First-principles data

At the HSE06 level, LaNdTe3 in Pnma (remark: 4f levels left out) shows a calculated band gap of 0.62 eV.
According to r2SCAN, Nd3Rh2Ge2 in Pbcm (remark: 4f levels left out) has a calculated band gap of 0.00 eV.
According to an optimally tuned hybrid, high-temperature clinoenstatite (MgSiO3) in C2/c has a calculated band gap of 8.60 eV. In experiments on MgSiO3 (enstatite, Pbca), the band gap is 8.8 eV (300 K, normal-incidence specular reflectance).
At the HSE06 level, SmIO₅ in C2/c (remark: 4f levels left out) shows a calculated band gap of 3.26 eV.
At the HSE06 level, AgMgGaTe₃ in C222₁ shows a calculated band gap of 1.72 eV.
At the HSE06 level, Ag₂HgSiSe₄ in I-4 shows a calculated band gap of 1.33 eV.
At the GW (G0W0 from r²SCAN) level, geikielite (MgTiO₃) shows a calculated band gap of 5.99 eV. Measurements on it find a band gap of 3.7 eV (geikielite).
At the r2SCAN level, Nb₂Pd in I4/mmm shows a calculated band gap of 0.00 eV.
At the HSE06 level, ZnPtF6 in R-3 shows a calculated band gap of 4.37 eV.
According to HSE06, YInN₂ in Pna2₁ has a calculated band gap of 2.54 eV.
According to DD-RSH-CAM with spin-orbit coupling, SrGa₂Te₄ in Cccm has a calculated band gap of 1.11 eV. Experiment gives SrGa2Te4 (I4/mcm) a band gap of 0.93 eV (powder, 295 K, diffuse reflectance).
At the HSE06 level, Ag₂SiO₃ in Cmc2₁ shows a calculated band gap of 2.05 eV.
At the r2SCAN level, W₃Ge₄ in I4/mmm shows a calculated band gap of 0.00 eV.
According to r²SCAN+rVV10, CsSmCdSe₃ in Cmcm (remark: 4f levels left out) has a calculated band gap of 2.56 eV. In the lab, it shows a band gap of 2.47 eV (single crystal, (010) face).
At the r²SCAN+U level, LuWO4 in P-1 (no spin) shows a calculated band gap of 1.59 eV.
According to an optimally tuned hybrid with spin-orbit coupling, pyrite-type PtP₂ has a calculated band gap of 1.48 eV.
According to GW (G0W0 from r²SCAN), CaAl₂P₂ in P6₃/mmc has a calculated band gap of 1.23 eV.
At the HSE06 level, AgCd₂AlSe₄ in I-42m shows a calculated band gap of 1.82 eV.
According to DD-r²SCANH, defect zinc-blende Si₃P₄ has a calculated band gap of 1.00 eV.
At the r2SCAN level, Sr2CaSn2N2 in P21/m shows a calculated band gap of 0.00 eV.
According to DD-r²SCANH with spin-orbit coupling, BaNb2O6 in Pbam has a calculated band gap of 4.78 eV. Experimentally, BaNb2O6 (C2221) has a band gap of 3.77 eV (powder, diffuse reflectance).
According to DD-r²SCANH, FeB2 in Pnma has a calculated band gap of 0.70 eV.
At the r2SCAN level, monoclinic HfO₂ shows a calculated band gap of 4.54 eV. In the lab, HfO2 (P21/c) shows a band gap of 5.8 eV (monoclinic).
At the r2SCAN level, Ba₂PdGe₃ in Fmmm shows a calculated band gap of 0.00 eV.